{"formula": "HgGaI₃Br", "sg": "No. 2", "xc": "optB86b-vdW", "theoretical Eg [eV]": 1.81}
{"formula": "NdFeGe3", "sg": "I4mm", "xc": "DFT-r2SCAN", "remark": "4f levels left out", "theoretical Eg [eV]": 0.00}
{"formula": "sodium palladium hydride Na₂PdH₆", "sg": "No. 225", "case": "start: HSE06", "xc": "GW (G₀W₀@HSE06)", "theoretical Eg [eV]": 5.45}
{"formula": "Cs2CuAlF6", "sg": "Fm-3m", "xc": "DFT-r2SCAN", "theoretical Eg [eV]": 2.03}
{"formula": "CuMn2F6", "sg": "C2", "xc": "DFT-r2SCAN", "theoretical Eg [eV]": 0.21}
{"formula": "K9(CN2)4(N3)", "sg": "P1", "case": "start: HSE06", "xc": "GW (G₀W₀@HSE06)", "theoretical Eg [eV]": 6.07}
{"formula": "barium calcium bromide BaCa₂Br₆", "sg": "No. 162", "xc": "DD-r2SCANH with spin-orbit coupling", "theoretical Eg [eV]": 7.47}
{"formula": "RbBePO₄", "sg": "No. 33", "xc": "PBE0", "theoretical Eg [eV]": 7.75}
{"formula": "cristobalite-like GeSe₂", "sg": "No. 122", "xc": "DD-r2SCANH with spin-orbit coupling", "theoretical Eg [eV]": 2.75, "measured": "GeSe2 (amorphous): optical gap 2.24 eV (298 K, approximate)"}
{"formula": "CsBaAsS4", "sg": "P21/m", "xc": "DFT-PBE", "theoretical Eg [eV]": 1.97, "measured": "CsBaAsS4 (orthorhombic, TlEuPS4 type, Pnma): band gap 2.91 eV (powder, 300 K, UV-vis diffuse reflectance)"}
{"formula": "ordered Na₀.₅Li₀.₅N₃", "sg": "No. 12", "xc": "DFT-HSE06", "theoretical Eg [eV]": 5.22}
{"formula": "ytterbium zirconium oxide YbZrO₃", "sg": "No. 62", "xc": "DFT-HSE06", "theoretical Eg [eV]": 1.82}